Computed values

SevenNet-l3i5 (machine-learned potential) run on Na3AgS2 (space group Ibam), +1% biaxial strain in the (001) plane finished: V/N = 24.0 Å³ per atom [lab value: unstrained Na3AgS2 (Ibam): volume 23.06 Å³/atom (diffraction)]
r²SCAN run on rock-salt ScN finished: V/N = 11.5 Å³ per atom [lab value: volume 11.46 Å³/atom (diffraction)]
GGA-PBEsol run on PbSiGe₂ (space group Pmm2), ε_[100] = -1.6%, uniaxial finished: lattice parameter a = 4.084 angstrom, unit-cell edge length b = 4.199 angstrom, lattice parameter c = 6.024 angstrom, D_calc = 6.117 g/cm³, nearest-neighbor distance averaged over all atoms = 2.509 angstrom, shortest Si nearest-neighbour distance = 2.448 angstrom
PW91 run on CuSbTe2 (space group R-3m) (remark: doubtful: it includes the strain energy of another functional's geometry) finished: heat of formation = 0.01 eV per atom
r²SCAN run on Fe₂Pt₂Ni₃ (space group I4/mmm) finished: density of states within about 0.2 eV of the Fermi energy = 0.981 states/eV per atom, degree of spin polarisation around EF = -66.64 %, highest spin magnetic moment among all atomic sites = 3.082 Bohr magnetons
revPBE run on TaSnS2Se2, sheet, -1.6% biaxial strain in its plane finished: work function = 5.09 eV
PET-OMat-S (machine-learned potential) run on CuAu-ordered InGaP2 (space group P-4m2) finished: arithmetic mean of the Voigt and Reuss shear moduli = 37.68 GPa, Young's modulus (Voigt–Reuss–Hill average) = 95.21 GPa, C11 = 123.4 GPa, C12 = 27.54 GPa, C13 = 49.47 GPa, C33 = 103.8 GPa
GGA-PBE run on HfTiO₄ (space group P2₁2₁2), ε_biax = -3% in the (001) plane, all other strains zero finished: harmonic mean of the directional hole effective masses = 1.125 mₑ, average in-plane stress (tensile positive) = -15.96 GPa
PBE+D3(BJ) run on 1T-TiSe₂, under 2 GPa finished: density of states within about 0.2 eV of the Fermi energy = 0.316 states/eV per atom, average Fermi velocity = 4.485 10⁵ m/s, directionally averaged bare plasma frequency = 3.098 eV, in-plane Drude plasma frequency = 3.393 eV, bare c-axis plasma frequency ωp,c = 2.401 eV, mean ρ0 × λ over crystal directions = 26.36 10⁻¹⁶ Ω m² [lab value: TiSe2 (P-3m1) at ambient pressure: plasma energy 0.992 eV (single crystal, in the basal plane, 300 K, Drude-Lorentz fit to infrared reflectance)]
DFT-LDA run on NaLi₃H₄ (space group Pmmm), (100) biaxial strain, ε = -1.5% finished: computed minimum direct energy gap = 3.187 eV
MACE-MPA-0+D3(BJ) (machine-learned potential) run on ZrGeO₄ (space group P4/nbm) finished: lowest optical-branch frequency at the BZ center (negative for an imaginary mode) = 142.2 cm-1
GGA-PBEsol run on SiSn (space group Cm) finished: V/N = 26.6 Å³ per atom
optB88-vdW run on Ta₂VSi₆ (space group C222) finished: density of states within about 0.2 eV of the Fermi energy = 0.396 states/eV per atom
revTPSS run on Mo2ReS6 (space group Cm), -3% biaxial strain in the (001) plane finished: computed Eg = 0.00 eV
GGA-PBE run on Y2Cl3 (space group C2/m) (remark: doubtful) finished: harmonic mean of the directional hole effective masses = 3.173 mₑ
PBE+rVV10L run on WMoTe₄, two-dimensional structure, under an in-plane biaxial strain of +1.2% finished: conduction band minimum below the vacuum level = 3.78 eV
DFT-LDA run on Ge9Si (space group I-4m2) finished: V/N = 21.9 Å³ per atom
GGA-PBE run on TaCrC2 (space group P-6m2), at 20 GPa finished: V/N = 10.9 Å³ per atom
GGA-PBEsol run on Si₂C₃ (space group R3m), under 3 GPa finished: V/N = 9.2 Å³ per atom
GGA-PBEsol run on Hf₂ZrNb₂N₅ (space group R3m), under uniaxial strain of +3.6% in the [11-20] direction, other dimensions fixed finished: nearest-neighbor distance averaged over all atoms = 2.213 angstrom, shortest Nb nearest-neighbour distance = 2.202 angstrom, maximum first-shell Nb–neighbour separation r_max = 2.287 angstrom
HSE06@PBE run on GeSiO₄ (space group P2₁), (001) biaxial strain, ε = +0.8% finished: computed Eg = 6.09 eV
GGA-PBEsol run on InGaPSb (space group P3m1), -1.2% biaxial strain in the (0001) plane finished: E(ε) − E(0) = 3.388 meV atom⁻¹, average in-plane stress (tensile positive) = -1.658 GPa
GGA-PBE run on Sr₄Hf₃O₁₀ (space group I4/mmm) finished: bulk modulus = 140 GPa
Tersoff (force field) run on Si3C (space group R3m), at 15 GPa finished: V/N = 12.9 Å³ per atom
GGA-PBE run on CdZnO2 (space group R3m), +2% biaxial strain in the (0001) plane, other dimensions held finished: lowest optical-branch frequency at the BZ center (negative for an imaginary mode) = 66.07 cm-1
GGA-PBE run on Tm2Mn2Ge3Si (space group Immm) finished: lattice parameter a = 4.339 angstrom, unit-cell edge length b = 8.735 angstrom, lattice parameter c = 15.25 angstrom
GGA-PBE run on TaVO₄ (space group Cmmm) finished: heat of formation = -2.58 eV per atom
GGA-PBE run on SnHfSe₄ (space group Cmmm) finished: density of states within about 0.2 eV of the Fermi energy = 0.204 states/eV per atom
MACE-MPA-0 (machine-learned potential) run on Al3Ge (space group P63/mmc) finished: C11 = 83.84 GPa, C12 = 56.97 GPa, C13 = 46.82 GPa, C33 = 72.73 GPa, C44 = -1.18 GPa
rVV10 run on GeBi₂Te₄ (space group R-3m) finished: V/N = 33.9 Å³ per atom [lab value: volume 29.61 Å³/atom (diffraction)]
GGA-PBEsol run on In2PSb (space group P3m1) finished: V/N = 29.7 Å³ per atom
MACE-MPA-0 (machine-learned potential) run on Pb₂HfTiO₆ (space group P4mm) finished: energy difference ΔE with respect to the Pmm2 phase = -3.45 meV atom⁻¹